* tetragonal ordered Mg$_{0.8}$Cd$_{0.2}$S (space group I-4m2), (100) slab, 4.0 Å thick film: HSE03 IP 6.77 eV
* hexagonal TiMoS$_{4}$ (space group P-6m2), neutral antisite Mo on the Ti sublattice (MoTi), 24-atom cell, μ$_{i}$ = μ$_{i}$(pure element): PET-OMAD-S (machine-learned potential) (remark: doubtful: it includes the strain energy of another functional's geometry) formation energy 1.20 eV
* CuCrS2 (space group R3m): DFT-PBEsol a 3.462 Å, cell parameter along the c axis 18.12 Å, density 4.756 g/cc, average nearest-neighbor distance 2.259 Å, min. internuclear distance 2.179 Å; vs lab value: a = 3.47, c = 18.632 Å (trigonal layered R3m, ceramic, 300 K, powder XRD)
* orthorhombic LiC (space group Immm), (100) slab, 5.4 Å thick film: HSE06@PBE calculated bandgap energy 4.55 eV
* orthorhombic VW$_{2}$NbS$_{8}$ (space group Pmm2), neutral antisite vanadium on the W sublattice (site 2 of 2), 24-atom supercell: PBE+D3(BJ) mean radial displacement of the defect's first coordination shell (positive outward) -0.050 Å, maximum atomic displacement in the host lattice 0.052 Å
* cubic ordered Ba$_{0.5}$Sr$_{0.5}$ (space group Pm-3m), K on the Ba site (KBa), site fraction 1/16: DFT-PBE ΔE$_{sub}$ 0.38 eV
* marcasite-type CuSe$_{2}$, (010) slab, 9.3 Å thick film: DFT-PBEsol (remark: doubtful: it includes the strain energy of another functional's geometry) E$_{surf}$ 0.31 J/m2
* monoclinic AlGaHfMoO$_{8}$ (space group Cm): SCAN (remark: doubtful: it includes the strain energy of another functional's geometry) alloy formation enthalpy from the Cm parent compounds Ga$_{2}$HfMoO$_{8}$ and Al$_{2}$HfMoO$_{8}$ 2.374 meV/atom
* Nb$_{3}$WTe$_{6}$S$_{2}$, two-dimensional structure: DFT-PBEsol density of states N(E) averaged over approximately E$_{F}$ ± 0.4 eV 0.666 states/eV per atom, mixing enthalpy ΔH$_{mix}$ with respect to W$_{2}$Te$_{3}$S and Nb$_{2}$Te$_{3}$S in the same 2D structure -1.247 meV/atom
* Ir3Rh (space group C2/m), (010) surface, 5.4 Å film: DFT-PBEsol work function Φ 5.01 eV
* monoclinic In$_{2}$Al$_{6}$As$_{5}$N$_{3}$ (space group Pm): DFT-r2SCAN density 4.572 g/cc, average nearest-neighbor distance 2.130 Å, a 6.232 Å, b 3.677 Å, cell parameter along the c axis 12.81 Å, lattice parameter β (conventional cell) 90.17 deg
* w-BN, neutral N-site vacancy (VN), 48-atom supercell: DFT-r2SCAN mean radial displacement of the defect's first coordination shell (positive outward) 0.023 Å, maximum atomic displacement in the host lattice 0.109 Å